We ran r²SCAN on Ni₄Ag₅ in I4/mmm, tetragonal and found that its bulk elastic modulus is 127 GPa.
We ran PET-OMat-S+D3(BJ) (machine-learned potential) on In₂Ga₂Te₃Se₃ in Cm, monoclinic and found that its bulk elastic modulus is 31 GPa.
Measurements on InTe (Fm-3m) find a bulk modulus of 69.7 GPa (6-coordinate). When InTe in Fm-3m, cubic is calculated with DFT-LDA, the bulk elastic modulus is 54 GPa.
We ran EAM (force field) on CoPtNi2 in I-4m2 and found that its bulk elastic modulus is 201 GPa.
We ran GGA-PBEsol on Pd₂Sn₃Pb in Pn-3m, cubic and found that its bulk elastic modulus is 86 GPa.
When Ba2FeH6 in Fm-3m is calculated with PET-OMat-S (machine-learned potential), the bulk elastic modulus is 41 GPa.
We ran HSE on LuPd₄ in I4/m, tetragonal and found that its bulk elastic modulus is 140 GPa.
We ran MACE-MPA-0 (machine-learned potential) on LaMgPO in R-3m, rhombohedral and found that its bulk elastic modulus is 92 GPa.
When La₄BiSbSe₂ in P2/m, monoclinic is calculated with r²SCAN, the bulk elastic modulus is 61 GPa.
We ran PET-OMAD-S+D3(BJ) (machine-learned potential) on RbKTiCl6 in I-4 and found that its bulk elastic modulus is 21 GPa.
We ran r²SCAN on Y₃PdNiCuSi₃ in P-6, hexagonal and found that its bulk elastic modulus is 112 GPa.
When Mg₃RuPd₂InGe₂ in Amm2, orthorhombic is calculated with r²SCAN, the bulk elastic modulus is 105 GPa.
When C15 LaNi2 in Fd-3m is calculated with MACE-MPA-0 (machine-learned potential), the bulk elastic modulus is 101 GPa.
We ran r²SCAN on FrCu3S2 in P-3m1 and found that its bulk elastic modulus is 23 GPa.
We ran MACE-MPA-0 (machine-learned potential) on Co5Pd in P-3m1 and found that its bulk elastic modulus is 187 GPa.
When MgCo2In in P4/mmm is calculated with GGA-PBEsol, the bulk elastic modulus is 134 GPa.
When Mg2Cd2S3Se in C2 is calculated with PET-OMat-S (machine-learned potential), the bulk elastic modulus is 51 GPa.
We ran PET-OMAD-S (machine-learned potential) on V₅C₃P₂ in R-3m, rhombohedral and found that its bulk elastic modulus is 232 GPa.
In experiments on Co (Fm-3m), the bulk modulus is 182 GPa (300 K). We ran r²SCAN on fcc Co and found that its bulk elastic modulus is 215 GPa.
When CsRbNiC₂ in P-6m2, hexagonal is calculated with HISS+SOC, the bulk elastic modulus is 32 GPa.
We ran PET-OMat-S (machine-learned potential) on Mo₄Al in I4/m, tetragonal and found that its bulk elastic modulus is 216 GPa.
We ran rVV10 on C18H10Se4 in P-1 and found that its bulk elastic modulus is 15 GPa.
We ran PET-OMat-S (machine-learned potential) on Ni5Al6 in Immm and found that its bulk elastic modulus is 141 GPa.
We ran HSE12s on Sr₃Ga in P4/mmm, tetragonal and found that its bulk elastic modulus is 17 GPa.
We ran GGA-PBEsol on Ag₂MnGeSe₄ in I-42m, tetragonal and found that its bulk elastic modulus is 57 GPa.
When HgIn₂PbI₃Cl in P-1, triclinic (P1 site ordering, fraction of unlike pairs = 47%) is calculated with MACE-MPA-0 (machine-learned potential), the bulk elastic modulus is 9 GPa.
We ran GGA-PBEsol on KHgCl3 in Pm-3m and found that its bulk elastic modulus is 34 GPa.
When YNi₄GaAl₂ in R-3m, rhombohedral is calculated with GGA-PBEsol, the bulk elastic modulus is 128 GPa.
We ran r²SCAN on HgCd5S4Te2 in P3m1 and found that its bulk elastic modulus is 52 GPa.
When Nb₁₆AgAu in C2/m, monoclinic is calculated with PET-MAD-S 1.6 (machine-learned potential), the bulk elastic modulus is 140 GPa.
We ran GGA-PBEsol on In₅BAs₆ in Pm, monoclinic and found that its bulk elastic modulus is 61 GPa.
We ran MACE-MPA-0 (machine-learned potential) on NiPtOCl₂ in C2/c, monoclinic (remark: doubtful: it relaxed to a cell whose proportions differ from the given one's by over 8%) and found that its bulk elastic modulus is 27 GPa.